Simulation summary

When gadolinium gallium garnet (GGG) is calculated with DFT-r2SCAN, the cell length a is 12.376 angstrom. Measurements on it find a = 12.376 Å (garnet, high-purity stoichiometric).

When K2AgVS4 [Fddd, #70] is calculated with r2SCAN0, the cell length a is 5.838 angstrom, the b is 13.016 angstrom and the length of lattice vector c is 22.190 angstrom. In experiments on it, a = 5.807, b = 12.939, c = 22.296 Å (diffraction, on the paper's own axes).